DFT results

Crystal; Space group; Functional; Remark; E_form [eV/atom]; expt.
As2 Ca1 Cu2; I4/mmm; MS-B86bl; doubtful: it includes the strain energy of another functional's geometry; -0.5; -
Be3 Cd1 Te7 Zn3; R3m; LDA; doubtful: it includes the strain energy of another functional's geometry; -0.3; -
RbK2Cl3; P-3m1; SevenNet-l3i5+D3(BJ) (machine-learned potential); -; -2.1; -
Au2 Li1 Sn1; Fm-3m; PET-OMat-S (machine-learned potential); -; -0.4; -
D0c Pt3Al; -; r²SCAN; -; -0.7; Pt3Al (P4/mbm): formation enthalpy = -280 kJ/mol (quoted from the de Boer 1988 and Pretorius 1991 compilations)
ordered Ba2NCl0.5I0.5; R-3m; PBEsol; -; -1.3; -
La1 Nb1 S4; C2/c; r²SCAN; -; -1.6; -
Pb5 S6 Sr1; C2/m; PBEsol; -; -0.8; -
Cu1 Pt1 Ta1; P-6m2; LDA; -; -0.4; -
Cd1 Cu1 O3 Zn1; P-3m1; r2SCAN+rVV10; -; -1.1; -
S5 V2; P21/m; HSE06+D3(BJ); -; -0.7; -
ordered Ba0.5Ca0.5As; P-6m2; SevenNet-0 (machine-learned potential); -; -1.1; -
Cu1 In4 Ir1 Sr2; Amm2; r²SCAN; -; -0.5; -
In2 Pd1; Fm-3m; rSCAN; -; -0.5; -
Pt2B; Pnnm; r2SCAN-L; -; -0.2; -
H6 Os1 Y1; R-3m; r²SCAN; -; -0.2; -
Sn1 Sr1 Zn1; P63/mmc; r2SCAN+SOC; -; -0.6; -
ordered Ti2Ta0.5Nb0.5Mo3; Cm; PET-OMat-S (machine-learned potential); -; -0.1; -
C1 Ti2; R-3m; PBEsol; -; -0.7; -
Ca2 La1 Y1; P4mm; LDA; -; 0.0; -
ordered Ga0.75Al0.25As0.25Sb0.75; P3m1; mBEEF; -; -0.2; -
O5 Sc2 Sr2; P4/mmm; MACE-MPA-0+D3(BJ) (machine-learned potential); -; -3.4; -
ordered SiS0.5Se1.5; Cm; r2SCAN+rVV10; -; -0.6; -
In2 S1 Sn1; R-3m; PET-MAD-S 1.6 (machine-learned potential); -; -0.2; -
MoRu2Cu; P4/mmm; LDA; doubtful: it includes the strain energy of another functional's geometry; 0.2; -
Br1 Cd1 Cl1 O2 Sr2; I4mm; HSE06; doubtful: it includes the strain energy of another functional's geometry; -2.1; -
C1 N1 Nb4 P2; P-3m1; PBEsol; -; -1.0; -
Cd1 Cl4 K2; C2/m; PBEsol; -; -1.6; -
CsC2O2; C2/m; LDA; doubtful: it includes the strain energy of another functional's geometry; -1.2; -
KInTe2; I-4m2; r²SCAN; -; -0.8; -
Ti3NbN4; I4/mmm; PET-OMAD-S (machine-learned potential); -; -1.8; -
C1 Se2 Ta1 V1; P3m1; RPA@r2SCAN; -; -0.8; -